Ba₃Si₄ [P4₂/mnm] | r²SCAN | cell length a 8.580 angstrom | cell parameter along the c axis 11.90 angstrom; vs lab value: a = 8.523, c = 11.832 Å
PdPt₃Ge₂Si₂ [Pm], aluminum atom occupying a silicon lattice site (8-fold site), 1 in 8 | GGA-PBEsol | cell length a 5.689 angstrom | unit-cell edge length b 3.603 angstrom | cell parameter along the c axis 6.043 angstrom | mean distance between the dopant and its 8 nearest neighbours 2.646 angstrom | ΔV/V (per-atom volumes) 0.070 %
CaZnO2 [P3m1], Cl substituting for O (site 6 of 6), 4.17% Cl | GGA-PBEsol | cell length a 3.529 angstrom | cell parameter along the c axis 16.41 angstrom | mean distance between the dopant and its 4 nearest neighbours 2.417 angstrom | ΔV/V (per-atom volumes) 2.520 %
WSSe [P-3m1], chlorine atom occupying a sulfur lattice site, 1 in 8 | PBE+D3(BJ) | cell length a 3.206 angstrom | cell parameter along the c axis 12.46 angstrom | mean distance between the dopant and its 3 nearest neighbours 2.497 angstrom | ΔV/V (per-atom volumes) -0.420 %
Ge₂N₂O [Cmc2₁], hydrogen atom occupying an oxygen lattice site, 16.7% H | GGA-PBE | cell length a 9.588 angstrom | unit-cell edge length b 5.863 angstrom | cell parameter along the c axis 5.195 angstrom | mean distance between the dopant and its 2 nearest neighbours 1.769 angstrom | ΔV/V (per-atom volumes) 1.641 %
VTa₂Si₃C₆ [P3m1] | GGA-PBE | cell length a 3.200 angstrom | cell parameter along the c axis 16.17 angstrom
Pt₄GeSi [C2/m], gallium atom occupying a silicon lattice site, 1 in 4 | GGA-PBE | cell length a 7.331 angstrom | unit-cell edge length b 4.013 angstrom | cell parameter along the c axis 7.344 angstrom | mean distance between the dopant and its 8 nearest neighbours 2.559 angstrom | ΔV/V (per-atom volumes) 0.718 %
silicon carbide (SiC) [I-4m2], aluminum atom occupying a silicon lattice site, under +0.5% of biaxial strain in the (001) plane, 1 in 16 | GGA-PBE | cell length a 3.112 angstrom | cell parameter along the c axis 4.388 angstrom | mean distance between the dopant and its 4 nearest neighbours 1.994 angstrom | ΔV/V (per-atom volumes) 0.535 %
TiNbRu2 [P4/mmm] | GGA-PBEsol | cell length a 4.375 angstrom | cell parameter along the c axis 3.098 angstrom
InNbTiC [P-6m2] | GGA-PBE | cell length a 3.144 angstrom | cell parameter along the c axis 14.47 angstrom
TaWSe4, sheet | GGA-PBE | cell length a 3.407 angstrom | unit-cell edge length b 5.901 angstrom | separation of the outermost nuclei along the surface normal 3.396 angstrom
MoNiSi [F-43m], Ga substituting for Si, 25% Ga | GGA-PBEsol | cell length a 5.558 angstrom | mean distance between the dopant and its 4 nearest neighbours 2.469 angstrom | ΔV/V (per-atom volumes) 0.998 %
Al₄ZnNi [I422] | GGA-PBEsol | cell length a 6.044 angstrom | cell parameter along the c axis 4.786 angstrom | crystallographic density Dx 4.407 g/cm³ | nearest-neighbor distance averaged over all atoms 2.513 angstrom | shortest nearest-neighbor distance 2.393 angstrom
AlB₄Sb₅ [Cm], phosphorus atom occupying an antimony lattice site (site 2 of 5), 1 in 15 | GGA-PBE | cell length a 6.546 angstrom | unit-cell edge length b 3.778 angstrom | cell parameter along the c axis 16.17 angstrom | mean distance between the dopant and its 4 nearest neighbours 2.045 angstrom | ΔV/V (per-atom volumes) -3.122 %
MoWSe₄ [Pmmn], bismuth atom occupying a selenium lattice site (next to 2 Mo and 1 W), 12.5% Bi | r²SCAN+D3(BJ) | cell length a 3.304 angstrom | unit-cell edge length b 13.55 angstrom | cell parameter along the c axis 5.722 angstrom | mean distance between the dopant and its 3 nearest neighbours 2.884 angstrom | ΔV/V (per-atom volumes) 4.094 %
TiSi₃C₄ [P-4m2] | GGA-PBEsol | cell length a 3.133 angstrom | cell parameter along the c axis 8.990 angstrom
rutile GeO2 [P42/mnm], P substituting for O, 1 in 16 | GGA-PBEsol | cell length a 4.564 angstrom | cell parameter along the c axis 2.936 angstrom | mean distance between the dopant and its 3 nearest neighbours 2.185 angstrom | ΔV/V (per-atom volumes) 7.928 %
MoSi2-type Zr₂Cu | GGA-PBEsol | cell length a 3.185 angstrom | cell parameter along the c axis 11.04 angstrom | crystallographic density Dx 7.292 g/cm³ | nearest-neighbor distance averaged over all atoms 2.820 angstrom | shortest nearest-neighbor distance 2.820 angstrom; vs lab value: a = 3.22, c = 11.183 Å (X-ray powder diffraction)
Sn₂Au₇Cs₄ [R-3m], indium atom occupying a tin lattice site, 1 in 4 | r²SCAN | cell length a 6.942 angstrom | cell parameter along the c axis 29.68 angstrom | mean distance between the dopant and its 4 nearest neighbours 2.750 angstrom | ΔV/V (per-atom volumes) 0.310 %
W₇Ti [P2/m], vanadium atom occupying a titanium lattice site, 1 in 4 | GGA-PBE | cell length a 2.759 angstrom | unit-cell edge length b 4.484 angstrom | cell parameter along the c axis 10.39 angstrom | mean distance between the dopant and its 8 nearest neighbours 2.729 angstrom | ΔV/V (per-atom volumes) -0.453 %
purple plague (AuAl₂) [Fm-3m] | r²SCAN | cell length a 6.010 angstrom; vs lab value: a = 5.997 Å (cF12)
cubic SrTiO3 [Pm-3m] | GGA-PBE | cell length a 3.941 angstrom; vs lab value: a = 3.9 Å (cubic)
AlGa₂ScN₄ [P-42m], silicon atom occupying a gallium lattice site, 1 in 8 | GGA-PBEsol | cell length a 4.558 angstrom | cell parameter along the c axis 4.522 angstrom | mean distance between the dopant and its 4 nearest neighbours 1.786 angstrom | ΔV/V (per-atom volumes) -0.793 %
cubic Laves phase CuBe₂, palladium atom occupying a copper lattice site, 25% Pd | GGA-PBE | cell length a 6.078 angstrom | mean distance between the dopant and its 16 nearest neighbours 2.556 angstrom | ΔV/V (per-atom volumes) 2.832 %